Simulation summary

We ran DFT-PBEsol on hexagonal AuGa [P-6m2, No. 187] and found that its V/N is 18.7 Å^3/atom. Measurements on AuGa (Pnma) find a volume of 17.14 Å³/atom (diffraction).
We ran DFT-PBEsol on α-FeF3 (remark: not the ground state) and found that its highest zone-center phonon frequency of the computed cell is 615.6 cm⁻¹ and its largest on-site spin moment is 4.091 Bohr magnetons. When FeF3 (R-3c) is measured, the ordered moment is 4.45 μB (rhombohedral, for Fe, neutron diffraction).
We ran MACE-MPA-0 (machine-learned potential) on tetragonal Pb4CGe3 [P-4m2, No. 115] and found that its V/N is 28.1 Å^3/atom.
When orthorhombic HgCd3O4 [Pmmm, No. 47] (-1.5% uniaxial strain along [010]) is calculated with r2SCAN+D3(BJ)+SOC, the V/N is 13.2 Å^3/atom.
We ran revPBE0+SOC on rhombohedral ThCdNAs [R-3m, No. 166] (-0.75% uniaxial strain along [11-20]) and found that its V/N is 21.0 Å^3/atom.
We ran DFT (LDA) on rhombohedral CdPb3Se3Te [R3m, No. 160] (remark: without LO-TO splitting) and found that its highest phonon wavenumber at q = 0 (without LO–TO splitting) is 189 cm⁻¹.
We ran r2SCAN+rVV10 on orthorhombic La2PtCu [Amm2, No. 38] and found that its heat of formation is -0.69 eV per atom.
When trigonal GaAl2As3 [P3m1, No. 156] is calculated with SCAN0, the calculated direct gap Eg,dir is 2.747 eV.
When tetragonal SrMgTiPt2 [I-4m2, No. 119] is calculated with vdW-DF2, the B0 is 69 GPa.
We ran DFT-HSE06 on L12 VIr3 (at 6 GPa) and found that its min. optical phonon freq. at Γ (imag. as negative) is 127.9 cm⁻¹.
When LiYAuIn [F-43m] is calculated with DFT-HSE06, the calculated VBM–CBM gap is 0.19 eV.
When chalcopyrite AgInTe2 is calculated with DFT-r2SCAN, the V/N is 34.1 Å^3/atom. Experimentally, it has a volume of 33.02 Å³/atom (diffraction).
We ran AM05 on ScAlRu2 [Fm-3m] and found that its V/N is 14.5 Å^3/atom.
When orthorhombic Pd2CuAl [Fmmm, No. 69] is calculated with DFT-PBEsol, the V/N is 13.4 Å^3/atom.
When In4Ga3P7 [R3m] (on the lattice of In4Ga3As7) is calculated with HISS, the calculated VBM–CBM gap is 1.21 eV.
We ran DFT-HSE06 on orthorhombic HfZrCr2Mo2 [Imm2, No. 44] and found that its B0 is 205 GPa.